WO(PO4) (Pna21): theory against experiment

Volume
- calculated, r2SCAN+U: 14.01 Å³/atom
- experiment: 13.67 Å³/atom (diffraction)